DFT results

MACE-MPA-0 (machine-learned potential) predicts that monoclinic Ge$_{6}$PbSn [No. 6] ((100) biaxial strain, ε = -2%) has a volume per atom of 26 Å³ per atom.
When Se (P3221) is measured, the volume is 27.26 Å³/atom (diffraction). PET-OMAD-S+D3(BJ) (machine-learned potential) predicts that trigonal Se [P3221] has a volume per atom of 22 Å³ per atom.
Stillinger-Weber (force field) predicts that rhombohedral ordered HgSe$_{0.25}$Te$_{0.75}$ [No. 160] (uniaxially strained by +0.5% along [0001]) has a volume per atom of 32 Å³ per atom.
In the lab, CaMgC2O6 (R-3) shows a volume of 10.67 Å³/atom (297 K, diffraction). PBEsol gives dolomite CaMgC2O6 [R-3] a volume per atom of 11 Å³ per atom.
PET-MAD-S 1.6 (machine-learned potential) predicts that Hf3TiAl2C2 [P3m1] has a volume per atom of 16 Å³ per atom.
In the lab, CdSe (P63mc) shows a volume of 28.05 Å³/atom (diffraction). PBEsol predicts that wurtzite cadmium selenide [No. 186] has a volume per atom of 28 Å³ per atom.
PBEsol predicts that Ga2ScIn3N6 [C2] has a volume per atom of 11 Å³ per atom.
LDA predicts that monoclinic Ag$_{3}$Cu$_{3}$Sn$_{2}$ [No. 6] (uniaxially strained by +1.5% along [010]) has a volume per atom of 16 Å³ per atom.
When Ag (P63/mmc) is measured, the volume is 17.81 Å³/atom (diffraction). EAM (force field) gives hcp Ag [P63/mmc] (started as hcp) a volume per atom of 17 Å³ per atom.
PET-OMAD-S (machine-learned potential) predicts that monoclinic GeSi$_{5}$ [No. 12] has a volume per atom of 20 Å³ per atom.
SCAN predicts that orthorhombic GePd$_{2}$Pt$_{2}$Sn [No. 47] has a volume per atom of 17 Å³ per atom.
rev-vdW-DF2 gives hexagonal In$_{2}$NP [No. 187] a volume per atom of 22 Å³ per atom.